First-principles data

Q: What does revPBE give for the nickel telluride Ni3Te2 (space group No. 11) (biaxial ε∥ = -0.5%, (001) plane)?
A: The volume is 17.8 Å³/atom.
When unstrained Ni3Te2 (P21/m) is measured, the volume is 17.41 Å³/atom (diffraction).

Task: estimate the PBE+rVV10L result for 1T-VTe2 (space group No. 164) ([0001] axis strained uniaxially by +2%).
Answer: density of states within about 0.2 eV of the Fermi level 0.675 states/eV per atom, mean Fermi velocity 3.293 10⁵ m/s, spin polarisation near the Fermi level 0.66 % and largest spin moment on one atom 0.713 μB

Q: What does LDA give for the cesium cadmium arsenide Cs5Cd2As3 (space group No. 139)?
A: The formation energy is -0.34 eV/atom.

Q: What does SevenNet-0 (machine-learned potential) give for CaMnFeP2 (space group I-4m2)?
A: The elastic constant C44 is 49.80 GPa.

Task: estimate the LDA result for ordered SnS0.5Se0.5 (space group No. 166) (remark: without LO-TO splitting).
Answer: highest zone-center phonon frequency 185 cm-1

Q: What does PBEsol give for Al3P2As (space group P3m1) (remark: without LO-TO splitting)?
A: The highest zone-center phonon frequency is 434 cm-1.

Task: estimate the HSE06@PBE result for ordered W0.5Mo0.5O3 (space group No. 103) (biaxially strained by +1% in the (001) plane, cell otherwise fixed).
Answer: calculated band gap 2.30 eV

Task: estimate the r2SCAN result for the calcium strontium titanium oxide CaSrTi2O6 (space group No. 123) (at p = 6 GPa).
Answer: lattice constant a 3.849 Å, lattice constant c 7.693 Å, density 4.655 g/cm³, mean distance to the nearest neighbour 2.076 Å, shortest distance from O to its first shell of neighbours 1.900 Å and longest distance from O to its first shell of neighbours 1.947 Å

Q: What does PBEsol give for Zn5MgS4Te2 (space group No. 156) (biaxial ε∥ = +3%, (0001) plane)?
A: The calculated band gap is 0.33 eV.

Q: What does MACE-MPA-0+D3(BJ) (machine-learned potential) give for Li2AgCl3 (space group Immm) (remark: without LO-TO splitting)?
A: The highest zone-center phonon frequency is 295 cm-1.

Q: What does LDA give for Ge8SSe4Te3 (space group No. 6) (under uniaxial strain of +4.5% in the [010] direction, other dimensions fixed)?
A: The mean electron effective mass is 0.36 m_e.

Q: What does HSE03 give for a sheet of chromium niobium sulfide CrNbS4 (with the lattice vectors of CrNbSe4)?
A: The largest spin moment on one atom is 3.042 μB.